Formula	Space group	Case	experimental value	Theory	Volume [Å³/atom]
PbPt$_2$ZrCa	Cmmm	at 2 GPa	-	MACE-MPA-0 (machine-learned potential)	21
NbTi$_4$N$_5$	C2/m	+2% uniaxial strain along [100]	-	PBE	10
Pd$_3$Rb$_2$S$_4$	Fmmm	-	-	CHGNet 0.3.0 (machine-learned potential)	26
GaCuBSe$_4$	I$\bar{4}$	-	-	PBE	21
NaLiTa2O6	R3	-	-	MACE-MPA-0 (machine-learned potential)	12
rock-salt ZrN	Fm-3m	-	volume = 11.99 Å³/atom (diffraction)	RPBE	12
PtGe	F-43m	-	PtGe (Pnma): volume = 16.08 Å³/atom (diffraction)	PET-OMAD-S (machine-learned potential)	21
CdGeNAs	P3m1	-	-	PBE	20
ordered Si$_{0.5}$Ge$_{2.5}$P$_4$	Cc	-	-	PET-OMat-S+D3(BJ) (machine-learned potential)	21
HfSi3O8	Immm	-	-	PBE	9
Co3NiSi4	R3	+2.4% uniaxial strain along [0001]	-	AM05	11
Ti2GaAl	Cmmm	-	-	r²SCAN	16